Calculated properties

indium orthoarsenate (Cmcm) by r²SCAN (remark: without LO-TO splitting) -> maximum zone-center phonon frequency (no LO-TO splitting) 912 cm⁻¹
TiCu$_{2}$Zn (Fm$\bar{3}$m) by PET-OMAD-S (machine-learned potential) -> ΔE$_{f}$ -0.19 eV per atom
Ti$_{2}$AlSi (P4/mmm) by N12 -> lowest zone-centre optic mode frequency (negative when imaginary) 275.6 cm⁻¹
AgCuCdPbSe$_{4}$ (I$\bar{4}$) by vdW-DF3-opt1 (remark: doubtful: it includes the strain energy of another functional's geometry) -> ΔE$_{f}$ -0.22 eV per atom
powellite (calcium molybdenum oxide), (110)-plane biaxial strain: +3% by DD-RSH-CAM -> computed minimum direct band gap 6.483 eV; vs experimental value: unstrained CaMoO4 (tetragonal scheelite, I41/a): band gap 3.79 eV (powder, UV-vis diffuse reflectance)
Fe$_{2}$Ni$_{2}$Tl (R$\bar{3}$m) by SevenNet-0 (machine-learned potential) -> lowest zone-centre optic mode frequency (negative when imaginary) 106.6 cm⁻¹
Nb$_{6}$Pt$_{3}$CuNi$_{2}$ (C2/m) by HSE06 -> near-Fermi-level density of states (DOS, window half-width ≈ 0.4 eV) 0.497 states/eV per atom, highest phonon frequency at q = 0 for the cell used in the calculation 274.0 cm⁻¹
Cd2GeSiP4 (I-4), on the lattice of Cd2GeSiAs4 by r²SCAN -> computed VBM–CBM gap 0.98 eV
TaRh2Al3 (P4/mmm) by r²SCAN-L -> near-Fermi-level density of states (DOS, window half-width ≈ 0.4 eV) 0.357 states/eV per atom
In$_{2}$Ga$_{2}$AlAs$_{5}$ (R3m) by MS2 (remark: doubtful: it includes the strain energy of another functional's geometry) -> ΔE$_{f}$ -0.32 eV per atom
CoPd$_{5}$ (P$\bar{6}$2m), (10$\bar{1}$0)-plane biaxial strain: +2.25% by LDA -> near-Fermi-level density of states (DOS, window half-width ≈ 0.2 eV) 1.511 states/eV per atom, spin polarization near the Fermi level -65.08 %, maximum local spin moment 2.120 μ_B
LaPd4Al3 (R-3m) by PET-OMat-S (machine-learned potential) -> lowest zone-centre optic mode frequency (negative when imaginary) 73.23 cm⁻¹
rammelsbergite (NiAs2) (Pnnm) by LDA -> mean atomic volume 15.7 Å3/atom; vs experimental value: volume 16.29 Å³/atom (diffraction)
TaMo$_{2}$N$_{3}$ (Amm2) by HSE06 -> near-Fermi-level density of states (DOS, window half-width ≈ 0.2 eV) 0.411 states/eV per atom
Ba$_{3}$SiO (Imma) by MACE-MPA-0 (machine-learned potential) (remark: without LO-TO splitting) -> maximum zone-center phonon frequency (no LO-TO splitting) 273 cm⁻¹
K2NiF4-type dibarium stannate, (001)-plane biaxial strain: +1.6% by r²SCAN -> lowest zone-centre optic mode frequency (negative when imaginary) 85.90 cm⁻¹, one-third of the trace of the high-frequency dielectric tensor 3.995, directionally averaged long-wavelength refractive index 1.999, birefringence Δn (n$_{e}$ − n$_{o}$) 0.028
LiCo$_{2}$P$_{2}$ (I4/mmm), in the MgCo$_{2}$P$_{2}$ lattice by PBEsol+DMFT -> largest long-lived d-shell local moment in the paramagnetic state 0.156 μ_B, max. d-shell μ$_{inst}$ 1.369 μ_B, quasiparticle mass renormalisation 1.309
AgNCO (Cmcm) by rVV10 -> lowest zone-centre optic mode frequency (negative when imaginary) 24.59 cm⁻¹
Mn$_{2}$OSe (Fdd2) by r²SCAN -> conduction-band effective mass 0.36 m₀
Cd$_{3}$Hg$_{2}$S$_{4}$Te (Imm2), (100)-plane biaxial strain: +1.5% by Stillinger-Weber (force field) -> mean atomic volume 27.0 Å3/atom
Si$_{4}$GeSn$_{3}$ (Amm2) by r²SCAN -> computed VBM–CBM gap 0.00 eV
InAlWO6 (P-31c) by PBEsol (remark: without LO-TO splitting) -> maximum zone-center phonon frequency (no LO-TO splitting) 807 cm⁻¹
ruthenium tetraoxide (I$\bar{4}$2m), under 6 GPa pressure by N12 -> computed minimum direct band gap 2.298 eV
Pd$_{2}$GeSi (Pmc2$_{1}$), in the Ni$_{2}$GeSi lattice by LDA -> near-Fermi-level density of states (DOS, window half-width ≈ 0.2 eV) 0.178 states/eV per atom